At the PBEsol+U level, rhombohedral BaO3Ti shows a ⟨ε∞⟩ of 5.552, a direction-averaged n(0) of 2.356 and a birefringence (ne − no) of -0.103. In the lab, BaO3Ti (P4mm) shows a refractive index of 2.4 (average). In the lab, BaO3Ti (tetragonal perovskite, P4mm) shows an electronic permittivity of 5.3 (single crystal, ellipsometry). In the lab, BaO3Ti (tetragonal, P4mm) shows a size of the birefringence of 0.055 (single crystal, at 589 nm, 298 K).